Task: estimate the r²SCAN result for TiTa4W4Sn (space group R3m, No. 160).
Answer: atomic volume 17.1 A^3/atom

Task: estimate the r²SCAN result for NaAgAs2 (space group Pna21).
Answer: theoretical minimum direct energy gap 0.88 eV

Task: estimate the r2SCAN+U result for Rb3MoO4 (space group P2_1/c, No. 14) (remark: the magnetic order is undecided).
Answer: highest magnetic moment on any atom 0.40 Bohr magnetons, saturation magnetization 0.07 T and energy gain of the FM state over the most stable alternative spin configuration 0.0 meV per magnetic atom

Task: estimate the r²SCAN result for HfSn3O8 (space group Cmmm, No. 65).
Answer: modulus of elasticity in shear 100 GPa and E 259 GPa

Q: What does HSE give for K5InSe4 (space group Pbca, No. 61)?
A: The theoretical bandgap energy is 2.79 eV.

Q: What does r²SCAN give for TlInS2 (space group R-3m)?
A: The atomic volume is 24.2 A^3/atom.
Experimentally, it has a volume of 23.39 Å³/atom (diffraction).

Q: What does r²SCAN give for Sc3BN (space group P-3m1, No. 164) (remark: the magnetic order is undecided)?
A: The highest magnetic moment on any atom is 0.46 Bohr magnetons, the saturation magnetization is 0.11 T, the absolute spin polarisation at the Fermi level is 32 % and the energy gain of the FM state over the most stable alternative spin configuration is 0.2 meV per magnetic atom.

Task: estimate the r²SCAN result for NaMgP (space group P63mc).
Answer: theoretical minimum direct energy gap 2.05 eV

Task: estimate the r2SCAN+rVV10 result for TbOs4B4 (space group P4_2/n, No. 86).
Answer: atomic volume 12.5 A^3/atom

Q: What does r²SCAN give for MnSiN2 (space group Pna2_1, No. 33)?
A: The density ρ is 4.31 g/cm^3, the decomposition energy (negative if stable) is 7 meV atom⁻¹ and the energy of cohesion is 5.40 eV/atom.
Experimentally, it has a density of 4.22 g/cm³ (β-NaFeO2 type, directly measured, not X-ray).

Task: estimate the r²SCAN result for Ru4TlSb9Te3 (space group R3, No. 146).
Answer: atomic volume 24.3 A^3/atom

Q: What does GGA-PBEsol give for La2Y (space group P6_3/mcm, No. 193)?
A: The modulus of elasticity in shear is 19 GPa and the E is 47 GPa.